hexagonal Ti3MoN4 in P-6m2 was studied in HSE, where its volume equals 10 Å³/atom. monoclinic Na4GaI3Cl2 in Cm was studied in GGA-PBEsol, where its mean electronic relative permittivity equals 3.762 and its long-wavelength refractive index (mean over directions) equals 1.940. Within r²SCAN, Sr2Au3Ge in R-3m (+1.5% biaxial strain in the (0001) plane, other dimensions held) is found to have a lowest optical phonon at the zone centre (negative if imaginary) of 27.65 cm⁻¹. Within GGA-PBEsol, trigonal ordered Cd0.75Hg0.25Se in P3m1 is found to have a volume of 28 Å³/atom. Within HSE, tetragonal copper(I) tetrabromoaluminate in I-4 (on the lattice of CuAlCl4) is found to have a lowest optical phonon at the zone centre (negative if imaginary) of 49.31 cm⁻¹. Within r²SCAN, cubic K2HfTeO6 in Fm-3m (-1.2% uniaxial strain along [001]) (remark: without LO-TO splitting) is found to have a highest zone-center phonon of 864 cm-1. triclinic CdZnPb2SbP3 in P1 (at 8 GPa) was studied in r2SCAN+SOC, where its density of states within about 0.2 eV of the Fermi level equals 0.017 states/eV per atom. Within r²SCAN, chalcopyrite magnesium germanium phosphide (+2.4% uniaxial strain along [001]) (remark: without LO-TO splitting) is found to have a highest zone-center phonon of 388 cm-1. Within r²SCAN, rhombohedral Mg3Zn2S3Se2 in R3m (-1.5% uniaxial strain along [1-100]) is found to have a lowest optical phonon at the zone centre (negative if imaginary) of 34.04 cm⁻¹. tetragonal LaGa6AlN8 in P-42m was studied in r²SCAN, where its density equals 5.869 g/cm³, its mean distance to the nearest neighbour equals 1.969 Å, its lattice constant a equals 4.627 Å, its lattice constant c equals 9.203 Å and its mean distance from the La site to its 4 nearest neighbours equals 2.299 Å. CdMg5S4Te2 in P3m1 was studied in HSE, where its electron effective mass equals 0.25 m_e. Within GGA-PBEsol, rhombohedral niobium in R-3m is found to have a density of states within about 0.2 eV of the Fermi level of 1.498 states/eV per atom, a mean Fermi velocity of 5.677 10⁵ m/s, a Drude plasma energy (mean over directions) of 9.421 eV, a Drude plasma energy (in the basal plane) of 9.341 eV, a Drude plasma energy (along c) of 9.577 eV and a resistivity times mean free path, ρλ (mean over directions) of 3.809 10⁻¹⁶ Ω m². Experimentally, Nb (Im-3m) has a plasma energy of 7.21 eV (from infrared Drude fit, optical), a plasma energy of 7.91 eV (from infrared Drude fit, optical) and a product of resistivity and mean free path of 3.72 10⁻¹⁶ Ω m² (the material constant of Mayadas et al.).